PbSnO3 (space group R32) by DFT (PBEsol) → formation energy -1.4 eV atom⁻¹
Eu6O4Cl3Br (space group Pmn21) by PBE+U → formation energy -2.9 eV atom⁻¹
PdAg3 (space group Cmmm) by PET-MAD-S 1.6 (machine-learned potential) → formation energy 0.0 eV atom⁻¹
TiCo6Ge6 (space group P6/mmm) by DFT (PBE) (remark: doubtful: it includes the strain energy of another functional's geometry) → formation energy -0.3 eV atom⁻¹
NbWMo2 (space group P2/m) by PET-OMat-S (machine-learned potential) → formation energy -0.1 eV atom⁻¹
LaLuAl2O6 (space group P4/mmm) by DFT (PBEsol) → formation energy -3.3 eV atom⁻¹
Bi2GaInO6 (space group P-6m2) by DFT (PBEsol) → formation energy -1.5 eV atom⁻¹
Pb3ZrSn2O9 (space group Cmmm) by LAK (remark: doubtful: it includes the strain energy of another functional's geometry) → formation energy -2.1 eV atom⁻¹
RuCuAl2 (space group P4mm) by DFT (PBE) → formation energy -0.5 eV atom⁻¹
LaLuO3 (space group P3m1) by SCAN → formation energy -3.8 eV atom⁻¹
CaFe2PbO6 (space group P4/mmm) by DFT (PBEsol) (remark: doubtful: it includes the strain energy of another functional's geometry) → formation energy -1.6 eV atom⁻¹
AlB5Sb6 (space group P-62m) by PBE+D3(BJ) → formation energy 0.9 eV atom⁻¹
CdPbSTe (space group R3m) by PET-OMat-S (machine-learned potential) → formation energy -0.4 eV atom⁻¹
MgAgHgSn (space group F-43m) by DFT (PBEsol) → formation energy 0.0 eV atom⁻¹
stishovite (silicon dioxide) (space group P42/mnm) by r2SCAN meta-GGA (remark: doubtful: it includes the strain energy of another functional's geometry) → formation energy -2.9 eV atom⁻¹; vs expt.: formation enthalpy = -874.4 kJ/mol (stishovite, 298 K)
K4Sb3 (space group Cmcm) by PBE+D3(BJ) (remark: doubtful: it includes the strain energy of another functional's geometry) → formation energy -0.4 eV atom⁻¹
ordered In0.25Ga0.75S (space group P3m1) by SevenNet-l3i5+D3(BJ) (machine-learned potential) → formation energy -0.7 eV atom⁻¹
C15 YIr2 (space group Fd-3m) by r2SCAN meta-GGA → formation energy -0.9 eV atom⁻¹; vs expt.: formation enthalpy = -178.2 kJ/mol (powder, direct synthesis calorimetry at 1473 K)
Pb2SnS2Se (space group Imm2) by LDA+SOC (remark: doubtful: it includes the strain energy of another functional's geometry) → formation energy -0.5 eV atom⁻¹
ScBa2Cu3O7 (space group Pmmm) by DFT (PBEsol) → formation energy -1.9 eV atom⁻¹
NiFe7B4 (space group Cmm2) by DFT (PBEsol) → formation energy -0.4 eV atom⁻¹
Li2AuCl3 (space group P-3m1) by DFT (PBE) (remark: doubtful: it includes the strain energy of another functional's geometry) → formation energy -1.1 eV atom⁻¹
AgCuCl2 (space group P4/mmm) by DFT (PBE) → formation energy -0.3 eV atom⁻¹
ordered PdGe0.5Si0.5 (space group Pmn21) by DFT-LDA (remark: doubtful: it includes the strain energy of another functional's geometry) → formation energy -0.5 eV atom⁻¹
ordered InP0.2As0.8 (space group R3m) by DFT (PBEsol) → formation energy -0.2 eV atom⁻¹
YBiGaN3 (space group P3m1) by PET-OMAD-S (machine-learned potential) → formation energy -0.4 eV atom⁻¹
L11 PtCu by PW91 → formation energy -0.2 eV atom⁻¹
MgPd5P (space group P4/mmm) by PET-OMat-S (machine-learned potential) → formation energy -0.6 eV atom⁻¹
HfTi3Al2C2 (space group P3m1) by DFT (PBE) → formation energy -0.7 eV atom⁻¹
MoNi (space group P4/mmm) by DFT (PBE) → formation energy 0.0 eV atom⁻¹
Ga2AlSbAs2 (space group Imm2) by PET-OMat-S (machine-learned potential) → formation energy -0.3 eV atom⁻¹
HfZr2N3 (space group P-3m1) by optB88-vdW (remark: doubtful: it includes the strain energy of another functional's geometry) → formation energy -2.2 eV atom⁻¹